DFT results

[GGA-PBEsol] tetragonal GaInAsSb (P4/mmm, No. 123), pressure: 1 GPa: volume per atom = 22.8 A^3/atom
[r²SCAN] chalcopyrite InLiSe2 (I-42d, No. 122): volume per atom = 26.3 A^3/atom
[MACE-MPA-0 (machine-learned potential)] tetragonal CoCr (P4/mmm, No. 123): volume per atom = 10.9 A^3/atom
[optB86b-vdW] cubic CuCo (Pm-3m, No. 221): volume per atom = 11.1 A^3/atom
[LDA] SnH3BCl5NSi (P21/m): volume per atom = 19.2 A^3/atom
[r2SCAN+D3(BJ)] orthorhombic GeAsSe (Pnna, No. 52), uniaxial strain ∥ [100]: +4.5%: volume per atom = 25.9 A^3/atom [measured: unstrained GeAsSe (Pnna): volume = 24.94 Å³/atom (diffraction)]
[MS1] tetragonal Ni4HfS4 (I-42m, No. 121): volume per atom = 16.4 A^3/atom
[r²SCAN] BeZnTe2 (Pm), Pm order with 50% unlike pairs: volume per atom = 25.5 A^3/atom
[MS2] NaCl-type HgSe, starting from the I4/mmm structure: volume per atom = 23.1 A^3/atom [measured: HgSe (F-43m): volume = 28.07 Å³/atom (diffraction)]
[GFN1-xTB (tight binding)] tetragonal PtW8 (I4/mmm, No. 139), pressure: 12 GPa: volume per atom = 16.5 A^3/atom
[r²SCAN] cubic Fe3Mo (Pm-3m, No. 221) (remark: doubtful): volume per atom = 12.1 A^3/atom
[r²SCAN] Ti2Ru7 (Fmmm): volume per atom = 14.6 A^3/atom
[PET-OMat-S (machine-learned potential)] orthorhombic MgSnPbTe3 (Imm2, No. 44): volume per atom = 31.9 A^3/atom
[GGA-PBEsol] Mg2Hg2ZnSe5 (R3m): volume per atom = 26.5 A^3/atom
[r²SCAN] Na2CuSnCl6 (R3), at 0.5 GPa: volume per atom = 23.4 A^3/atom
[GGA-PBEsol] hexagonal AlCu2Ti (P6_3/mmc, No. 194), +0.75% equibiaxial strain in (0001): volume per atom = 13.9 A^3/atom [measured: unstrained AlCu2Ti (Fm-3m): volume = 13.66 Å³/atom (diffraction)]
[GGA-PBEsol] tetragonal Sn2TiBaO6 (P4mm, No. 99): volume per atom = 13.1 A^3/atom
[SevenNet-l3i5 (machine-learned potential)] orthorhombic CuCo2Ca2 (Immm, No. 71) (remark: doubtful: it relaxed to a cell whose proportions differ from the given one's by over 8%): volume per atom = 19.0 A^3/atom
[GGA-PBEsol] Gd2MoO6 (I-42m): volume per atom = 14.5 A^3/atom
[LDA] monoclinic Sn2SrBaSe4 (P2/m, No. 10): volume per atom = 28.9 A^3/atom
[EAM (force field)] awaruite (FeNi3): volume per atom = 10.4 A^3/atom [measured: volume = 11.14 Å³/atom (diffraction)]
[PET-OMat-S (machine-learned potential)] tetragonal Fe5B2Si (I4/mcm, No. 140), pressure: 3 GPa: volume per atom = 9.5 A^3/atom
[r²SCAN] rhombohedral Al4GaN2P3 (R3m, No. 160), +1.6% equibiaxial strain in (10-10): volume per atom = 16.6 A^3/atom
[PET-OMat-S (machine-learned potential)] Pb2MnMoO6 (I4/m) (remark: doubtful: it relaxed to a cell whose proportions differ from the given one's by over 8%): volume per atom = 13.5 A^3/atom